Calculated properties

DFT-LDA run on Cd4ZnSTe4 [R3m], -1.5% biaxial strain in the (11-20) plane finished: cell volume per atom = 29.9 Å^3/atom
PET-OMat-S (machine-learned potential) run on Ba₂HfS₂Se₂ [#139], -1.2% biaxial strain in the (001) plane finished: cell volume per atom = 28.8 Å^3/atom
r2SCAN+D3(BJ) run on MgIn₂S₄ [#111] finished: cell volume per atom = 24.8 Å^3/atom [lab value: MgIn2S4 (Fd-3m): volume = 21.80 Å³/atom (diffraction)]
BEEF-vdW run on Cs2CaCd2S4 [C2/m] finished: cell volume per atom = 30.6 Å^3/atom
DFT (PBEsol) run on MgYCo₄ [#216] finished: cell volume per atom = 13.8 Å^3/atom
PET-OMAD-S (machine-learned potential) run on VTiSiGe₃ [#5] finished: cell volume per atom = 14.4 Å^3/atom
r2SCAN meta-GGA run on MgSc2Hf [Cmmm] finished: cell volume per atom = 23.4 Å^3/atom
GFN1-xTB (tight binding) run on Ge₃C [#160], -0.75% uniaxial strain along [11-20] finished: cell volume per atom = 18.6 Å^3/atom
r2SCAN meta-GGA run on Ta₃NbNi₂ [#42] finished: cell volume per atom = 15.5 Å^3/atom
r2SCAN+D3(BJ) run on ZrPtSSe₃ [#156], +2.25% biaxial strain in the (0001) plane finished: cell volume per atom = 23.5 Å^3/atom
PET-OMAD-S (machine-learned potential) run on rhombohedral Al₄C₃ finished: cell volume per atom = 11.5 Å^3/atom [lab value: volume = 11.42 Å³/atom (diffraction)]
BEEF-vdW run on Cs2BaCaZnSe4 [Cm], +1% biaxial strain in the (010) plane finished: cell volume per atom = 38.8 Å^3/atom
PET-OMAD-S (machine-learned potential) run on Mg₄Se₃O [#221] finished: cell volume per atom = 17.9 Å^3/atom
HSE06 hybrid DFT run on Sr2NiCuP2 [Amm2] finished: cell volume per atom = 20.3 Å^3/atom
BEEF-vdW run on TiV₂CN₂ [#156] finished: cell volume per atom = 9.3 Å^3/atom
MACE-MPA-0 (machine-learned potential) run on ZrTiNi₂Ge₄ [#99], at 15 GPa finished: cell volume per atom = 14.1 Å^3/atom
DFT (PBEsol) run on Hf₃Ni [#123] finished: cell volume per atom = 18.3 Å^3/atom
HSE06 hybrid DFT run on NaBiS2 [R-3m] finished: cell volume per atom = 23.9 Å^3/atom
DFT-LDA run on Sr3PdAs4 [Immm], +2.4% biaxial strain in the (001) plane finished: cell volume per atom = 26.5 Å^3/atom
r2SCAN+SOC run on Ga₃AlAsSb₂P [#6] finished: cell volume per atom = 25.0 Å^3/atom
DFT (PBEsol) run on TlAlS₂ [#119] finished: cell volume per atom = 22.4 Å^3/atom
PET-OMAD-S (machine-learned potential) run on NbPdSi [#62] finished: cell volume per atom = 14.8 Å^3/atom
vdW-DF2 run on BaZnIn3 [I4mm] finished: cell volume per atom = 32.4 Å^3/atom
HISS run on In₃AlBi₄ [#160] finished: cell volume per atom = 36.0 Å^3/atom
r2SCAN meta-GGA run on PbTiF₆ [#225], -1.5% uniaxial strain along [001] finished: cell volume per atom = 20.0 Å^3/atom
HSE06 hybrid DFT run on IrIn2 [C2/m], +1.5% biaxial strain in the (001) plane finished: cell volume per atom = 20.2 Å^3/atom
vdW-DF2 run on Ba₃HfZrTiO₉ [#156], +1% biaxial strain in the (0001) plane finished: cell volume per atom = 15.1 Å^3/atom
BEEF-vdW run on AgAlSnTe₄ [#82] finished: cell volume per atom = 35.5 Å^3/atom
rev-vdW-DF2 run on Si₄GeSn₃ [#25], at 1 GPa finished: cell volume per atom = 25.6 Å^3/atom
PET-OMat-S (machine-learned potential) run on Zn6S5Se [P31m] finished: cell volume per atom = 20.8 Å^3/atom
DFT (PBEsol) run on AlSb [P63/mmc], -1% biaxial strain in the (0001) plane finished: cell volume per atom = 22.9 Å^3/atom [lab value: unstrained AlSb (F-43m): volume = 28.86 Å³/atom (diffraction)]
CHGNet 0.3.0 (machine-learned potential) run on K₂CoF₂Br₂ [#12], -1% biaxial strain in the (001) plane finished: cell volume per atom = 23.3 Å^3/atom